First-principles data

Pb$_{5}$SnSe$_{6}$ (P-3m1), (11-20) plane strained biaxially by +3% by GFN1-xTB (tight binding) => energy relative to the unstrained cell 23.36 meV/atom, mean in-plane stress, positive in tension 4.721 GPa
NbAg$_{7}$ (Fm-3m) by PET-OMat-S (machine-learned potential) => formation energy 0.27 eV per atom
LuTeF (Cmcm) by HSE06+D3(BJ) => calculated band gap 2.19 eV
CaZrPb2O6 (P4mm) by GW (G0W0 from PBE) => calculated band gap 1.52 eV
C9H6FeO8 (P-1), at 1.5 GPa by r2SCAN+rVV10 => volume 10.2 Å³ per atom [experimental value: C9H6FeO8 (P-1) at ambient pressure: volume = 11.81 Å³/atom (100 K, diffraction)]
Na$_{2}$Hg$_{2}$CaBi$_{2}$ (R-3m), (0001) plane strained biaxially by -2% by r2SCAN+SOC => density of states within about 0.2 eV of the Fermi level 0.335 states/eV per atom
NiBr$_{2}$ (Pa-3) by DFT (PBEsol) (remark: not the ground state; doubtful) => density of states within about 0.4 eV of the Fermi level 0.847 states/eV per atom, shear modulus (Hill average) 19.81 GPa, Young's modulus (Hill average) 54.63 GPa, elastic constant C11 99.41 GPa, elastic constant C12 63.15 GPa, elastic constant C44 21.01 GPa
CClN (I4mm) by r2SCAN+D3(BJ) => volume 23.4 Å³ per atom [experimental value: CClN (Pmmn): volume = 21.63 Å³/atom (diffraction)]
SnGe$_{3}$O$_{6}$ (R3) by r2SCAN+rVV10 => elastic constant C33 35.42 GPa, elastic constant C44 7.22 GPa, Poisson's ratio (Hill average) 0.288
Cu$_{4}$Al$_{2}$InBS$_{8}$ (C2), (001) plane strained biaxially by -1% by r2SCAN meta-GGA => hole mass (harmonic mean over directions) 0.943 m_e, energy relative to the unstrained cell 1.928 meV/atom, mean in-plane stress, positive in tension -1.665 GPa
DyInSe$_{2}$ (R-3m) by HSE06 hybrid DFT => net magnetic moment 1.21 μB per atom
La$_{2}$PdCuO$_{6}$ (R-3) by mBEEF => formation energy -2.26 eV per atom
Mo$_{2}$Co$_{3}$ (R-3m) by EAM (force field) => bulk modulus 160 GPa
W$_{4}$IrPtNi$_{2}$Al$_{8}$ (Fmm2) by MACE-MPA-0 (machine-learned potential) (remark: doubtful: it relaxed to a cell whose proportions differ from the given one's by over 8%) => lowest optical phonon at the zone centre (negative if imaginary) -53.78 cm⁻¹
Co$_{2}$Zn$_{2}$AlSn (Amm2) by MACE-MPA-0 (machine-learned potential) => shear modulus (Hill average) 54.29 GPa, Young's modulus (Hill average) 139.5 GPa, Poisson's ratio (Hill average) 0.285, longitudinal speed of sound in a polycrystal 5.158 km/s, transverse speed of sound in a polycrystal 2.830 km/s, elastic Debye temperature 372.0 K
CoPd$_{2}$ (Pnma) by optB88-vdW => net magnetic moment 0.85 μB per atom
BaCaMnO$_{4}$ (I4mm) by MS-PBEl (remark: doubtful: it includes the strain energy of another functional's geometry) => formation energy -2.43 eV per atom
Mn$_{2}$GeIn (P4/mmm) by DFT-LDA => net magnetic moment 0.86 μB per atom
In$_{2}$AlP$_{2}$As (P3m1), (0001) plane strained biaxially by +0.8% by DFT (PBEsol) => hole mass (harmonic mean over directions) 0.142 m_e, energy relative to the unstrained cell 1.349 meV/atom, mean in-plane stress, positive in tension 1.106 GPa
Hg$_{2}$Pb$_{3}$SnS$_{6}$ (P3m1) by r2SCAN meta-GGA (remark: doubtful: it includes the strain energy of another functional's geometry) => formation energy -0.45 eV per atom
Ti$_{2}$VMo$_{2}$ (R-3m), P = 4 GPa by vdW-DF3-opt2 => density of states within about 0.2 eV of the Fermi level 1.266 states/eV per atom
Hf$_{5}$C$_{4}$O (R-3m), with the lattice vectors of Ti$_{5}$C$_{4}$O by DFT-LDA => density of states within about 0.2 eV of the Fermi level 0.242 states/eV per atom
W$_{5}$Se$_{6}$Te$_{4}$ (P-3m1) by rVV10 => volume 23.5 Å³ per atom
Pb₃SnSeSTe₂ (No. 6), Pm ordering, 20% unlike pairs by DFT (PBEsol) => volume 29.5 Å³ per atom
LaVMnP2 (I-4m2) by RPA@PBEsol (remark: doubtful: it includes the strain energy of another functional's geometry) => formation energy -0.97 eV per atom
Sr4Cu4TeSSe4 (P-1) by PBEsol0 => calculated smallest direct gap 2.578 eV
Pb4PtSe2Te3 (I4mm) by r2SCAN meta-GGA => volume 29.8 Å³ per atom
Ta$_{4}$Te$_{7}$S (Pm), (001) plane strained biaxially by +3% by optB88-vdW => density of states within about 0.4 eV of the Fermi level 0.566 states/eV per atom
IrNi$_{7}$ (Fm-3m), [001] axis strained uniaxially by +1.5% by r2SCAN meta-GGA => density of states within about 0.2 eV of the Fermi level 1.250 states/eV per atom, spin polarisation near the Fermi level -69.46 %, largest spin moment on one atom 0.885 μB
YFe2Ge2 (I4/mmm), on the lattice of YPt2Ge2 by HSE06 hybrid DFT => density of states within about 0.2 eV of the Fermi level 0.409 states/eV per atom, spin polarisation near the Fermi level -40.91 %, largest spin moment on one atom 3.101 μB
ZnInPTe (R3m), with the lattice vectors of ZnInPSe by MACE-MPA-0+D3(BJ) (machine-learned potential) => bulk modulus 94 GPa
MnPd$_{2}$Al$_{4}$ (R-3m), spin-paired calculation by r2SCAN meta-GGA => calculated band gap 0.00 eV